Simulation summary

1. MgCd3S2TeSe [Pm]: DFT (PBEsol) heat of formation -0.7 eV per atom
2. ErKO₂ [R3̄m]: DFT (PBEsol) unit cell dimension c 18.38 angstrom; vs experiment: a = 3.43, c = 18.58 Å (diffraction)
3. CdB₂O₄ [I4/m], -3.6% uniaxial strain along [001]: G0W0+BSE E_b (lowest direct exciton) 0.718 eV, refractive index at λ = 589 nm from the Bethe–Salpeter equation 1.793
4. IrFe₃ [P6₃/mmc]: DFT (r2SCAN) electronic DOS in a window of about ±0.2 eV centered on the Fermi energy 1.191 states/eV per atom
5. Pt₄Co [R3̄m], spins 120° spiral: DFT (PBEsol) mean nearest-neighbour (NN) spacing 2.636 angstrom
6. C₆H₁₃ClN₂ [Cmc2₁]: rVV10 lowest zone-center optical phonon frequency (negative if imaginary) 35.44 cm-1
7. Sr4As2ClBr [P-1]: OFR2 computed bandgap 0.8 eV
8. Au₂YbLiP₂ [P3̄m1]: BEEF-vdW atomic volume 18 Å³/atom
9. PbCuDy [F4̄3m]: hybrid DFT (HSE06) (remark: doubtful: the cells may be in different spin or electronic states, so their differences needn't come from the stated change) total magnetic moment per atom 1.7 μ_B/atom
10. NbPbF₆ [Fm3̄m]: DFT (r2SCAN) Voigt–Reuss–Hill shear modulus 13.94 GPa, Young's modulus (Voigt–Reuss–Hill average) 38.52 GPa, C11 132.5 GPa, C12 15.23 GPa, C44 1.99 GPa, VRH Poisson's ratio 0.382
11. BeCd6Se5Te2 [R3m]: hybrid DFT (HSE06) crystal density 5.478 g/cm³, mean nearest-neighbour (NN) spacing 2.601 angstrom, cell parameter a 4.329 angstrom, unit cell dimension c 74.73 angstrom, avg. NN distance at the Be site (4 neighbors) 2.502 angstrom
12. Al₂In₅Sb₇ [I4̄m2], on the lattice of Ga5Al2Sb7: DFT (PBEsol) effective mass of electrons 0.21 m_0